Formula  Space group  Theory  Remark  Elastic constant C44 [GPa]  Poisson's ratio (Hill average)  Longitudinal speed of sound in a polycrystal [km/s]  Transverse speed of sound in a polycrystal [km/s]  Elastic Debye temperature [K]  observed
hexagonal Al2CuCo  P-6m2  EAM (force field)  doubtful: it relaxed to a cell whose proportions differ from the given one's by over 8%  19.08  0.352  4.628  2.211  307.4  -
tetragonal Co3Ru3MoTa  P4mm  MACE-MPA-0 (machine-learned potential)  -  150.6  0.297  5.879  3.159  442.5  -
Ca3Ag3PSb2  P-6  PBEsol  doubtful  42.41  0.261  4.388  2.495  294.0  -
tetragonal RuTiBa2O6  P4/mmm  MACE-MPA-0 (machine-learned potential)  -  89.84  0.290  6.435  3.501  490.8  -
cubic palladium (Pd)  Fm-3m  PBE  -  64.32  0.382  4.444  1.945  263.6  C44 = 71.7 GPa (at room temperature, on a single crystal), Poisson's ratio = 0.39 (fcc), longitudinal speed of sound = 4.599 km/s (298 K, quasi-isotropic), transverse speed of sound = 1900 m/s (fcc), Debye temperature = 275 K
trigonal NbTiCrN3  P3m1  PET-OMat-S (machine-learned potential)  -  150.6  0.286  7.844  4.296  666.7  -
cubic platinum (Pt)  Fm-3m  PBE  -  79.83  0.381  4.083  1.790  240.6  C44 = 76.5 GPa (fcc), Poisson's ratio = 0.38 (polycrystal, 295 K), longitudinal speed of sound = 4075 m/s (fcc), transverse speed of sound = 1.67 km/s (298 K), Debye temperature = 230 K (approximate value)
rhombohedral In3AlO6  R3  MACE-MPA-0 (machine-learned potential)  -  71.90  0.301  6.383  3.403  495.8  -